| Crystal | Symmetry | Case | Functional | Result | expt. |
|---|---|---|---|---|---|
| magnesium iodate | P2_1, no. 4 | - | r2SCAN meta-GGA | elastic constant (C11) 101 GPa; elastic constant (C12) 19.5 GPa; elastic constant (C13) 23.1 GPa; elastic constant (C22) 27.0 GPa; elastic constant (C23) 28.9 GPa; elastic constant (C33) 102 GPa | - |
| PtCuGa | C2/m | - | r2SCAN meta-GGA | elastic constant (C11) 220 GPa; elastic constant (C12) 134 GPa; elastic constant (C13) 126 GPa; elastic constant (C22) 206 GPa; elastic constant (C23) 147 GPa; elastic constant (C33) 230 GPa | - |
| Cs3ScSe3 | C2/m, no. 12 | - | r2SCAN+rVV10 | nearest neighbours (Sc–Se) 2.52 Å; nearest neighbours (Cs–Se) 3.47 Å | - |
| shandite Rh3Sn2S2 | - | 119Sn Mössbauer spectrum | r2SCAN meta-GGA | mean isomer shift against CaSnO3 or SnO2 2.17 mm/s | - |
| Ag5Au3S4 | P1, no. 1 | - | r2SCAN meta-GGA | mean Bader basin volume (Ag) 18.9 Å³; mean Bader basin volume (Au) 24.4 Å³; mean Bader basin volume (S) 21.0 Å³ | - |
| Mg4Zn3Ga4 | P2/m | - | r2SCAN meta-GGA | bulk modulus 57 GPa | - |
| NpO2Br2 | I4/mmm | - | r2SCAN+rVV10 | volume 25.7 Å³ per atom | - |
| ZrFeRhSi2 | I-4m2 | - | r2SCAN meta-GGA | electrons per atom (filled shells, Si 3p) 3.0; band centre from the Fermi level (filled shells, Si 3p) -4.12 eV | - |
| CsAgRu2O8 | R-3, no. 148 | - | r2SCAN meta-GGA | states at the Fermi level 0.46 per eV per atom | - |
| YBiO2F2 | P-4m2, no. 115 | - | HSE06 hybrid DFT | calculated band gap 3.23 eV | - |
| zinc-blende GaP | F-43m | - | GW (G₀W₀@r2SCAN) | calculated band gap 2.42 eV | band gap = 2.2 eV (surface-barrier photoresponse) |
| C13H12ClNO | P2_1, no. 4 | - | r2SCAN+rVV10 | electrons per atom (filled shells, C 2p) 2.8; band centre from the valence band top (filled shells, C 2p) -4.80 eV; electrons per atom (filled shells, H 1s) 0.6; band centre from the valence band top (filled shells, H 1s) -5.81 eV; electrons per atom (filled shells, O 2p) 5.0; band centre from the valence band top (filled shells, O 2p) -3.33 eV | - |